{"compound": "Co3Ga", "space_group": "Pm-3m", "system": "-1% biaxial strain in the (001) plane", "method": "OFR2", "computed band gap [eV]": 0.00}
{"compound": "LuCr4Cu3O12", "space_group": "#204", "method": "HSE06 hybrid DFT", "remark": "doubtful", "computed band gap [eV]": 0.00}
{"compound": "In4SiO8", "space_group": "#12", "system": "at p = 4 GPa", "method": "r2SCAN meta-GGA", "computed band gap [eV]": 1.88}
{"compound": "Ti2Ru2CoCuAl2", "space_group": "#115", "system": "P-4m2 ordered phase, 67% dissimilar pairs", "method": "r2SCAN+rVV10", "computed band gap [eV]": 0.00}
{"compound": "C18H18Cl2N2O2", "space_group": "#2", "system": "biaxial ε∥ = -3%, (010) plane", "method": "r2SCAN+D3(BJ)", "computed band gap [eV]": 3.02}
{"compound": "CsNa2SbSe4", "space_group": "#121", "system": "uniaxial strain ∥ [100]: +0.8%", "method": "PBEsol+D3(BJ)", "computed band gap [eV]": 1.68}
{"compound": "N3Cl", "space_group": "#36", "system": "at p = 2 GPa", "method": "DD-r2SCANH", "computed band gap [eV]": 5.25}
{"compound": "ordered SbP1.5As0.5Ga", "space_group": "#156", "method": "r2SCAN meta-GGA", "computed band gap [eV]": 0.00}
{"compound": "alpha-CO", "system": "at p = 1.5 GPa", "method": "rev-vdW-DF2", "computed band gap [eV]": 5.40}
{"compound": "SrPb2SnTe4", "space_group": "P4/mmm", "method": "HSE12", "computed band gap [eV]": 1.08}
{"compound": "C5H5FBrN", "space_group": "#11", "system": "at p = 1.5 GPa", "method": "HSE06+D3", "computed band gap [eV]": 3.56}
{"compound": "Sn2Si3", "space_group": "Imma", "system": "on the lattice of Ge2Si3", "method": "TM", "computed band gap [eV]": 0.00}
{"compound": "KCo2S2", "space_group": "#139", "method": "GGA-PBEsol", "remark": "doubtful: it relaxed to a cell whose proportions differ from the given one's by over 8%", "computed band gap [eV]": 0.00}
{"compound": "Bi2Te3", "space_group": "#43", "system": "+2% biaxial strain parallel to (100), zero out-of-plane strain", "method": "HSE06 hybrid DFT", "computed band gap [eV]": 0.72, "experimental value": "unstrained Bi2Te3 (rhombohedral, R-3m): band gap 0.14 eV"}
{"compound": "CO2 phase III", "method": "GW (G0W0 from r2SCAN)", "computed band gap [eV]": 10.76}
{"compound": "C8H10N2O6", "space_group": "P1", "method": "HSE06+D3(BJ)", "computed band gap [eV]": 4.37}
{"compound": "BiTlSeTe", "space_group": "#187", "method": "B3LYP", "computed band gap [eV]": 1.56}
{"compound": "MoO3-II", "space_group": "P21/m", "method": "DFT-LDA", "computed band gap [eV]": 1.91, "experimental value": "MoO3 (Pnma): band gap 2.8 eV (powder, diffuse reflectance)"}
{"compound": "Y4HfGe3O14", "space_group": "R-3m", "method": "LAK", "computed band gap [eV]": 4.33}
{"compound": "NbPd2Al", "space_group": "#123", "method": "HSE06 hybrid DFT", "computed band gap [eV]": 0.00}
{"compound": "C18H10Cl2O2S2", "space_group": "P-1", "system": "-3.6% uniaxial strain along [100]", "method": "DFT-LDA", "computed band gap [eV]": 1.17, "experimental value": "unstrained C18H10Cl2O2S2 (P-1): optical gap 2.08 eV (295 K, optical spectroscopy)"}
{"compound": "Al2SnS4", "space_group": "#63", "method": "r2SCAN meta-GGA", "computed band gap [eV]": 0.26}
{"compound": "CuScSeTe", "space_group": "#160", "method": "HSE06 hybrid DFT", "computed band gap [eV]": 0.79}
{"compound": "K2TeBrCl5", "space_group": "#107", "system": "uniaxial strain ∥ [100]: +1.2%", "method": "evGW0@r2SCAN", "computed band gap [eV]": 4.12}
{"compound": "AgCdSeF", "space_group": "#129", "system": "cell parameters taken from AgPbSeF", "method": "DFT-LDA", "computed band gap [eV]": 0.00}
{"compound": "MgGaSiN3", "space_group": "#9", "method": "PBE0", "computed band gap [eV]": 5.70}
{"compound": "ordered Mg0.8Zn0.2S", "space_group": "#160", "method": "GW (G0W0 from r2SCAN)", "computed band gap [eV]": 4.46}
{"compound": "Pb5GeSe3S3", "space_group": "#123", "method": "HSE06 hybrid DFT", "computed band gap [eV]": 0.69}
{"compound": "Ti2Co3Ge", "space_group": "#194", "system": "cell parameters taken from Hf2Co3Ge", "method": "HISS", "computed band gap [eV]": 0.00}
{"compound": "NaClF6", "space_group": "#166", "method": "BEEF-vdW", "computed band gap [eV]": 2.95}
{"compound": "tetragonal Pb3O4", "system": "biaxial ε∥ = +1%, (100) plane", "method": "HSE06 hybrid DFT", "computed band gap [eV]": 2.06, "experimental value": "unstrained Pb3O4 (red lead, P42/mbc): band gap 2.25 eV"}
{"compound": "In2Ag2Sn3", "space_group": "I4/mmm", "method": "HSE06 hybrid DFT", "computed band gap [eV]": 0.00}